When lambda-manganese(IV) oxide is calculated with r2SCAN+U, the incompressibility is 112 GPa. As measured, MnO2 (pyrolusite, P42/mnm) has a bulk modulus of 260 GPa (isothermal).
We ran r²SCAN on Ca₆ZrO₈ (Fmmm) and found that its incompressibility is 114 GPa.
When PrNi2As2 (P4/nmm) is calculated with r²SCAN, the incompressibility is 127 GPa.
We ran r²SCAN on Sc₅As₄Se (Immm) and found that its incompressibility is 91 GPa.
When BeB₂O₄ (P1) is calculated with r²SCAN, the incompressibility is 243 GPa.
We ran r²SCAN on AcWN₃ (R3m) and found that its incompressibility is 167 GPa.
We ran r2SCAN+rVV10 on Sr₃RhZn₂ (Pnma) and found that its incompressibility is 30 GPa.
When Ce₈BiTh₃O₂₄ (P-3m1) is calculated with r²SCAN, the incompressibility is 187 GPa.
We ran r²SCAN on ZrZnAl₆ (P4/mmm) and found that its incompressibility is 98 GPa.
We ran r²SCAN on TlRh₂O₄ (Pmmn) and found that its incompressibility is 84 GPa.
We ran r²SCAN on BiAlO₄ (I4₁md) and found that its incompressibility is 180 GPa.
When Ga₂BAs₃ (P4₂/mnm) is calculated with r²SCAN, the incompressibility is 82 GPa.
We ran r²SCAN on Pt₅Cu (Cmmm) and found that its incompressibility is 255 GPa.
When TiPt₈ (I4/mmm) is calculated with r²SCAN, the incompressibility is 266 GPa.
When TiH6C2P2O6 (P63) is calculated with r2SCAN+rVV10, the incompressibility is 12 GPa.
We ran r²SCAN on Co₇Al₃ (C2/m) and found that its incompressibility is 178 GPa.
When Cs₂PbSnTe₄ (P-1) is calculated with r2SCAN+rVV10, the incompressibility is 11 GPa.
We ran r²SCAN on Y₃PdSn₃ (C2/m) and found that its incompressibility is 79 GPa.
We ran r2SCAN+rVV10 on RbLi₃Sc₂Sb₂Te₂ (R3m) and found that its incompressibility is 40 GPa.
When Mo₅OsGaSi (P4mm) is calculated with GGA-PBEsol, the incompressibility is 254 GPa.
When LuPaO₄ (I4₁/amd) is calculated with r²SCAN, the incompressibility is 217 GPa.
We ran r²SCAN on CsCl-type cobalt monosilicide and found that its incompressibility is 214 GPa. Measurements on CoSi (P213) find a bulk modulus of 207 GPa.
When CoPt (Cmcm) is calculated with r²SCAN, the incompressibility is 233 GPa.
We ran r²SCAN on Ta₃V₁₀S₂₄ (Cm) and found that its incompressibility is 43 GPa.